compound; space group; case; functional; remark; result; expt.
sodium zinc antimonide NaZnSb; P4/nmm, no. 129; (100) slab, 8.8 Å film; LDA; -; conduction band minimum below the vacuum level 3.10 eV; -
rock-salt RbH; Fm-3m, no. 225; rubidium-site barium, 1 in 27; PBEsol; doubtful; substitutional energy 0.07 eV; -
cubic spinel CdIn2O4; -; -; PBEsol; -; cell volume per atom 14.1 Å^3/atom; volume = 13.75 Å³/atom (diffraction)
Ge2Sb2Te5; Cm; (010) surface, 9.2 Å film; PBE; -; "avg. NN distance r_NN 2.814 Å; film thickness measured between the outermost atomic centers 6.767 Å; minimum distance between any two atoms 2.707 Å"; -
intermetallic RhCo; R-3m, no. 166; (10-10) slab, 4.6 Å film; PET-OMat-S (machine-learned potential); -; E_surf 2.21 J m-2; -
AlSc4N5; I4/mmm; -; PET-OMat-S (machine-learned potential); -; cell volume per atom 11.0 Å^3/atom; -
intermetallic KRbAu2; Fm-3m, no. 225; (110) slab, 11.6 Å film; r2SCAN+rVV10; -; calculated band gap 0.99 eV; -
NiCo2SiGe; P3m1, no. 156; (11-20) slab, 5.7 Å film; rSCAN; -; work function φ 4.97 eV; -